Simulation summary

- Hf2V2CN3(0 1 0) slab (C2/m, monoclinic), film thickness 7.7 Å: PET-OMAD-S (machine-learned potential) E_surf 2.58 J m-2
- ThAu (Cmcm), neutral Au vacancy, under +1.5% of biaxial strain in the (001) plane, 24-atom cell: PBEsol mean outward NN displacement Δr around the defect -0.076 Å, largest displacement magnitude among host-lattice atoms 0.176 Å
- α-MoSi2 (I4/mmm), Ta substituting for Mo, 11.1% Ta: LDA average DOS within approximately ±0.4 eV of the Fermi level 0.179 states/eV per atom
- TiSnS4 (C2/m, monoclinic), sheet, 1-layer-thick film: PBE+D3(BJ) cleaving energy 0.39 J m-2
- TiNbCN (P4/mmm, tetragonal): PBEsol formation energy -1.24 eV/atom
- ordered Hg0.2Zn0.8Se0.6Te0.4 (R3m, rhombohedral): PBEsol formation energy -0.45 eV/atom
- Li2GeO3 (Cmc21): MACE-MPA-0 (machine-learned potential) V/N 11.1 A^3/atom [experimental value: volume = 10.66 Å³/atom (diffraction)]
- FeCoNi(0 1 0) slab (Imm2, orthorhombic), film thickness 3.5 Å: PBEsol E_vac − EF 4.77 eV
- PbGeCSi(11-20) slab (P3m1, trigonal), film thickness 3.8 Å: PBEsol E_surf 0.75 J m-2
- hexagonal CdTe(11-20) slab, film thickness 14.0 Å: HSE06@PBE computed min. direct gap 1.910 eV [experimental value: CdTe (P63mc): band gap = 1.47 eV (film, UV-Vis absorption)]
- Mn3Sn(0001) slab (P63/mmc, hexagonal), film thickness 4.3 Å: LDA (remark: doubtful: it includes the strain energy of another functional's geometry) E_surf 2.36 J m-2
- Cu2WP2Cl2, Nb substituting for W in a sheet, 1 in 4: r2SCAN computed widest gap in the density of states around EF 0.492 eV, computed occupied-unoccupied gap 0.492 eV
- ordered Mg0.25Cd0.5Zn0.25Se (I-4, tetragonal): r2SCAN+D3(BJ) V/N 26.1 A^3/atom
- PtNi3Al4 (R3, rhombohedral), Ga on the Al site (Ga_Al) (next to 6 Al, 6 Ni and 1 Pt), 25% Ga-doped: PBEsol (remark: doubtful) average DOS within approximately ±0.4 eV of the Fermi level 0.268 states/eV per atom
- NiCu2Al3, (10-10) film, parent-cubic {211} orientation, with a thickness of about 7 Å: PBE E_vac − EF 4.34 eV
- ordered W0.5Mo0.5S2, sheet: optB88-vdW E_vac − E_CBM 5.81 eV
- zinc-blende GaP (F-43m), (110) surface, 9.6 Å film: SevenNet-0 (machine-learned potential) E_surf 0.69 J m-2 [experimental value: surface energy = 1.9 J/m² (zinc-blende, (110) face)]
- NaScO2 (R-3m, rhombohedral), Zn on the Na site (Zn_Na), (0001)-oriented, in-plane biaxial strain of +4.5%, 1 of 7 sites doped: PBEsol net magnetic moment of the simulation cell (spin only) 0.925 μ_B, largest atomic spin magnetic moment 0.300 μ_B
- GaAl2N3 (P3m1, trigonal): RPBE computed widest gap in the density of states around EF 3.118 eV, computed occupied-unoccupied gap 3.118 eV [experimental value: GaAl2N3 (alloy, P63mc): band gap = 4.87 eV (film, optical transmittance and reflectance)]
- ordered MgSbSe2.5S0.5, sheet: r2SCAN (remark: doubtful: it includes the strain energy of another functional's geometry) ΔE_mix vs. isostructural 2D MgSbSe3 and 2D MgSbS3 0.502 meV/atom
- Rb (P1, triclinic), neutral single vacancy (V_Rb) (site 2 of 8), 24 atoms/cell: PBE+D4 average DOS within approximately ±0.4 eV of the Fermi level 0.896 states/eV per atom
- 2H-PbI2, -0.75% biaxial strain in the (0001) plane: PBE+D3(BJ) computed widest gap in the density of states around EF 2.175 eV, computed occupied-unoccupied gap 2.175 eV [experimental value: unstrained PbI2 (hexagonal, P-3m1): band gap = 2.3 eV (300 K, direct)]
- Mo2CoS4 (C2/m), (110) surface, 9.2 Å film: PBE mean NN distance 2.300 Å, film thickness measured between the outermost atomic centers 8.669 Å, shortest interatomic contact 2.228 Å
- TiNbO4(1 0 0) slab (I-4m2, tetragonal), film thickness 5.9 Å: PBEsol mean NN distance 1.898 Å, film thickness measured between the outermost atomic centers 4.521 Å, shortest interatomic contact 1.795 Å